Formula & Symmetry & Case & Method & V/N [Å³/atom] & expt. \\
\hline
TaNBr₂ & No. 44 & - & r2SCAN+rVV10 & 23 & - \\
hexagonal GaInO₃ & No. 194 & - & r²SCAN & 12 & volume = 11.42 Å³/atom (diffraction) \\
Ga₃Pt₄Li & No. 123 & - & GGA-PBE & 15 & - \\
LiHS & Ama2 & - & r2SCAN+rVV10 & 15 & volume = 15.90 Å³/atom (diffraction) \\
ZnAg₂I₄ & No. 70 & - & r2SCAN+D4 & 35 & - \\
Co₂PrB₂ & No. 139 & - & r²SCAN & 13 & - \\
cubic perovskite CaCsF₃ & No. 221 & - & r2SCAN+rVV10 & 18 & - \\
ZnN₂H₄ & No. 122 & - & r²SCAN & 10 & ZnN2H4 (I41/acd): volume = 8.73 Å³/atom (diffraction) \\
BiPbRbF₆ & No. 107 & - & r²SCAN & 18 & - \\
PdLa & No. 225 & - & r²SCAN & 27 & - \\
YAuTe2 & R-3m & - & r2SCAN+rVV10 & 37 & - \\
tetragonal YOCl & No. 129 & - & r²SCAN & 17 & volume = 16.75 Å³/atom (diffraction) \\
Pb₃Ra & No. 221 & - & r2SCAN+rVV10 & 34 & - \\
YOBr & P4/nmm & - & rev-vdW-DF2 & 20 & - \\
hcp Sc & P63/mmc & no spin & GGA-PBE & 25 & Sc (P63/mmc): volume = 25.00 Å³/atom (diffraction) \\
Pb₄RhK & No. 125 & - & GGA-PBE & 33 & - \\